First-principles data

compound; space group; system; method; remark; result; lab value
MoW3GeSi7; Imm2; -1.2% biaxial strain parallel to (001); PET-OMat-S (machine-learned potential); -; "strain energy Es 5.487 meV atom⁻¹; average in-plane stress (tensile positive) -5.459 GPa"; -
Ge5Si9; R3m; +0.5% biaxial strain parallel to (10-10); Tersoff (force field); -; "strain energy Es 0.624 meV atom⁻¹; average in-plane stress (tensile positive) 0.934 GPa"; -
Mg2AuNi; P4/mmm; -1% biaxial strain parallel to (110); PBE; -; out-of-plane strain normal to (110) 1.697 %; -
Pb2SeTe; P-4m2; -; PBEsol; without LO-TO splitting; highest Γ-point phonon frequency 122 cm-1; -
ZnMgO2; P3m1; -3% biaxial strain parallel to (10-10), zero out-of-plane strain; r2SCAN; -; electron effective mass m* 0.35 m_0; -
Nb3Ta2N5; C2/m; -; PBEsol; -; atomic volume 10.5 Å³/atom; -
FePd; R-3m; -; PBEsol; -; "density of states within about 0.2 eV of the Fermi energy 0.843 states/eV per atom; average electron speed at the Fermi level 3.901 10⁵ m/s; degree of spin polarisation around EF -66.47 %; highest spin magnetic moment among all atomic sites 2.838 μB"; FePd (P4/mmm): ordered moment 2.9 μB (for Fe, neutron diffraction)
MoW2Si6; C2/m; -0.75% [100] uniaxial strain; PET-OMat-S (machine-learned potential); -; "strain energy Es 1.019 meV atom⁻¹; longitudinal stress in uniaxial tension (+) or compression (−) -3.209 GPa"; -
TiHfGe2Si2; C2; uniaxial ε_[001] = +1.6%, ε⊥ = 0; PBE; -; "density of states within about 0.2 eV of the Fermi energy 0.363 states/eV per atom; strain energy Es 3.747 meV atom⁻¹; longitudinal stress in uniaxial tension (+) or compression (−) 4.646 GPa"; -
CrMo5Zr2N8; P2/m; +3.6% biaxial strain parallel to (001); LDA; -; net magnetization 0.00 μB/atom; -
wurtzite SiGe; P63mc; +2.4% uniaxial strain along [11-20], other dimensions held; BLYP; without LO-TO splitting; highest Γ-point phonon frequency 375 cm-1; Si0.5Ge0.5 (diamond-type random alloy, Fd-3m): highest zone-centre phonon 490 cm⁻¹ (film, 300 K, Raman scattering)
dhcp Al; P63/mmc; initial space group P63/mmc; revPBE+D3(BJ); -; atomic volume 15.1 Å³/atom; Al (Fm-3m): volume 16.41 Å³/atom (diffraction)
Ag3AsO4; P-43n; -; SCAN; -; density of states within about 0.4 eV of the Fermi energy 0.270 states/eV per atom; -
CuSbBr4; P2/m; under 1 GPa pressure; LDA; -; "lattice parameter a 6.106 angstrom; unit-cell parameter b 3.826 angstrom; lattice parameter c 6.569 angstrom; density 5.470 g/cm3; mean nearest-neighbour distance 2.593 angstrom; min. Cu–1NN distance 2.524 angstrom"; -
CdSiSeTe2; -; two-dimensional crystal, +1% in-plane uniaxial strain perpendicular to the shortest lattice vector; PBE; doubtful; E_vac − EF 4.67 eV; -
FeSi; P6/mmm; -; PBEsol; -; atomic volume 12.8 Å³/atom; -
YP; F-43m; -; PBEsol; -; "GH 6.43 GPa; Young's modulus E in the Hill approximation 18.61 GPa; E − E_rocksalt 640.7 meV atom⁻¹; Poisson's ratio νH in the Hill approximation 0.447; longitudinal wave speed cL in a polycrystal 4.521 km s⁻¹"; -
Bi7Sb; R3m; -1% [0001] uniaxial strain; MACE-MPA-0 (machine-learned potential); -; atomic volume 36.4 Å³/atom; -
FeCo3; P4/mmm; -1% biaxial strain in the (001) plane; rev-vdW-DF2; -; "density of states within about 0.2 eV of the Fermi energy 1.111 states/eV per atom; average electron speed at the Fermi level 3.126 10⁵ m/s; degree of spin polarisation around EF -56.59 %; highest spin magnetic moment among all atomic sites 2.353 μB"; -
L10 NiFe; P4/mmm; at 5 GPa; SevenNet-l3i5 (machine-learned potential); without LO-TO splitting; highest Γ-point phonon frequency 251 cm-1; -
Ge3P4; Fd-3m; -; PBEsol; -; formation energy from the elements 0.21 eV/atom; -
VLi4Na3O6; R3; -; PBE+U; -; formation energy from the elements -2.02 eV/atom; -
PSe; P-3m1; -; PET-OMat-S+D3(BJ) (machine-learned potential); -; atomic volume 19.5 Å³/atom; -
CuAg; P4/mmm; -3% [001] uniaxial strain; MS2; -; atomic volume 14.0 Å³/atom; -